Computed values

Calculations on a neutral Cu interstitial in LaMnSbO6 [P312] (27-atom cell, from the pure elements) with DFT (PBEsol) yield a formation energy E_f of 1.66 eV. Calculations on a neutral Sn vacancy in Sr3Ir4Sn4 [I-42m] (33-atom cell, from the pure elements) with MS-PBEl (remark: doubtful: it includes the strain energy of another functional's geometry) yield a formation energy E_f of 3.16 eV. With SOGGA, we obtain for the (010) CaBi₂O₄ surface [Fdd2] (11.9 Å slab) an electron affinity (EA) of 1.92 eV. With PBEsol+DMFT, we obtain for Heusler ZrCo₂Al a largest screened d-shell local moment in the paramagnetic phase of 0.401 μ_B and a maximum instantaneous local moment of a d shell of 1.442 μ_B. With DFT (PBEsol), we obtain for MoPt₃Cu₂ [P4/mmm] a mean atomic volume of 13.8 Å³ per atom. With HSE06 hybrid DFT, we obtain for the (010) Pb₃SnSe₄ surface [C2/m] (10.7 Å slab) a theoretical E_g (direct) of 0.237 eV. Calculations on the neutral point defect Pdᵢ in SrPd₂InSi [P4/nmm] (30-atom supercell, referenced to the pure elements) with r2SCAN+D3(BJ) yield a formation energy E_f of 0.84 eV. Calculations on Fe₃PtNi₂ [P4/mmm] with HSE06 hybrid DFT (remark: doubtful: it includes the strain energy of another functional's geometry) yield a formation energy of -0.28 eV atom⁻¹. With PET-OMat-S+D3(BJ) (machine-learned potential), we obtain for the (100) surface of MgTe [P42/mnm] (15.5 Å film) a surface formation energy of 0.31 J/m^2. With HSE06 hybrid DFT, we obtain for the (001) Ca₂MgO₃ surface [Immm] (9.8 Å slab) a surface formation energy of 1.50 J/m^2. In the lab, MnSn2 (I4/mcm) shows an ordered moment of 2.33 μB (for Mn, neutron diffraction). With HSE06 hybrid DFT, we obtain for MnSn2 [I4/mcm] a mean density of states in a window of roughly ±0.4 eV centred on E_F of 0.445 states/eV per atom, a spin polarisation near the Fermi level of -22.30 % and a largest local magnetic moment (spin contribution) of 4.263 μ_B. With HSE06+D3, we obtain for a freestanding sheet of Bi₂Sb₂Se₃Te₃ [P2/m] (2 layers thick) a theoretical E_g (direct) of 0.649 eV. Measurements on MgTiO3 (geikielite, R-3) find a band gap of 3.7 eV. With BLYP, we obtain for LiNbO3-type MgTiO3 [R3c] a theoretical largest eigenvalue gap in the neighborhood of the Fermi level of 3.424 eV and a theoretical HOMO-LUMO gap of 3.424 eV. With HSE06 hybrid DFT, we obtain for Mg₃RhAl₃Si₂ [P-62m] (remark: doubtful: it includes the strain energy of another functional's geometry) a formation energy of -0.40 eV atom⁻¹. Calculations on Sc4IrPd3 [P4/mmm] with HSE12s yield a mean density of states in a window of roughly ±0.4 eV centred on E_F of 0.460 states/eV per atom. With r2SCAN+D3(BJ), we obtain for ZrTiSe₂S₂ [P2/m] a mean atomic volume of 22.4 Å³ per atom. Calculations on a neutral Ni vacancy in ScNi2Ga [Fm-3m] (32-atom cell) with DFT-LDA yield a mean density of states in a window of roughly ±0.4 eV centred on E_F of 0.654 states/eV per atom. With r2SCAN meta-GGA, we obtain for Mn-site vanadium in Mn₂Co₅Ni [I4/mmm] (substituted fraction x = 1/8) (remark: doubtful) a substitution energy of -0.16 eV. With HSE06 hybrid DFT, we obtain for CaLaAgSe₃ [P2₁/m] a theoretical E_g (direct) of 1.613 eV. With rev-vdW-DF2, we obtain for the point defect Mo_Nb in NbS [P3m1] (substituted fraction x = 1/18) (remark: doubtful: it includes the strain energy of another functional's geometry) a substitution energy of 1.32 eV. With r2SCAN meta-GGA, we obtain for MoCu [P4/mmm] a lattice parameter a of 2.570 Å, a c of 4.109 Å, a mass density of 9.761 g/cm^3, a mean nearest-neighbour (NN) spacing of 2.570 Å and a smallest interatomic separation of 2.570 Å. With HSE06 hybrid DFT, we obtain for Se substituting for P in GaAl3PSb3 [Amm2] (16.7% Se) a theoretical largest eigenvalue gap in the neighborhood of the Fermi level of 0.683 eV and a theoretical HOMO-LUMO gap of 0.000 eV. With DFT (PBEsol), we obtain for W5Mo3 [R32] a bulk modulus B of 301 GPa. With HISS, we obtain for the (10-10) surface of Hf3Au2CuAl3 [P-62m] (5.8 Å film) a mean density of states in a window of roughly ±0.2 eV centred on E_F of 0.648 states/eV per atom. Calculations on Al substituting for Cd (site 2 of 2) in Cd2B2O5 [P-1] (1 in 8) with HSE06 hybrid DFT yield a theoretical largest eigenvalue gap in the neighborhood of the Fermi level of 3.930 eV and a theoretical HOMO-LUMO gap of 0.000 eV. Calculations on Nb-site vanadium (site 1 of 2) in HfNb₂Si₂C₅ [Cm] (substituted fraction x = 1/6) with optB88-vdW yield a mean density of states in a window of roughly ±0.4 eV centred on E_F of 0.372 states/eV per atom. With rVV10, we obtain for the neutral point defect Vac_Tc in TcBr₃ [Pmmn] (Br-rich environment, 32 atoms per supercell) a formation energy E_f of -1.91 eV. Calculations on CrPO₄F [C2/c] with GW (G0W0@r2SCAN) yield a theoretical largest eigenvalue gap in the neighborhood of the Fermi level of 0.883 eV. With MGGAC, we obtain for MgScGa [P31m] a mean density of states in a window of roughly ±0.4 eV centred on E_F of 0.278 states/eV per atom. Calculations on the point defect Mo_Ti (next to 4 C and 2 N) in HfTi₃C₂N₂ [P4/mmm] (substituted fraction x = 1/12) with DFT (PBEsol) yield a mean density of states in a window of roughly ±0.4 eV centred on E_F of 0.324 states/eV per atom. With MACE-MPA-0 (machine-learned potential), we obtain for VSe₅ [Cmcm] (remark: doubtful: it includes the strain energy of another functional's geometry) a formation energy of -0.32 eV atom⁻¹. Calculations on Si substituting for C in Ti4Sn2CP [P-3m1] (1 in 4) with DFT (PBEsol) yield a mean density of states in a window of roughly ±0.4 eV centred on E_F of 0.633 states/eV per atom.